DFT results

crystal & space group & theory & volume per atom [A^3/atom] & experiment \\
\hline
L12 Pt3Pb & Pm-3m & DFT-PBEsol & 16.8 & volume 16.71 Å³/atom (diffraction) \\
Ti3NbMo2Al4 & P1 & PET-OMAD-S (machine-learned potential) & 15.7 & - \\
MoNb₃CN₂ & Immm & DFT-r2SCAN & 11.8 & - \\
AlS & Fm3̄m & r2SCAN-L & 17.1 & - \\
AuZr₈ & I4/mmm & DFT-PBEsol & 21.4 & - \\
Ir₂LaSiGe & I2₁2₁2₁ & DFT-PBEsol & 17.8 & - \\
ZnCa₂N₂ & I4/mmm & DFT-PBEsol & 15.7 & volume 16.26 Å³/atom (diffraction) \\
GaAl3P2Sb2 & Cm & TM & 24.2 & - \\
AgRh3Ni5 & Fmm2 & DFT-HSE06 & 13.2 & - \\
UV2O6 & P-31m & DFT-PBEsol & 11.2 & - \\
AuCuCs₂Cl₆ & I4/mmm & DFT-r2SCAN & 28.2 & - \\
Pb₅STe₂Se₂ & Imm2 & GFN1-xTB (tight binding) & 27.2 & - \\
WC-type TaN & - & DFT-PBEsol & 10.6 & volume 10.78 Å³/atom (diffraction) \\
W₂VSi₆ & C222 & DFT-r2SCAN & 13.1 & - \\
Sn₅Ga₂Ti₄Ge & Cm & DFT-r2SCAN & 19.1 & - \\
Ni₂CoNaO₆ & C2/m & DFT-r2SCAN & 11.2 & - \\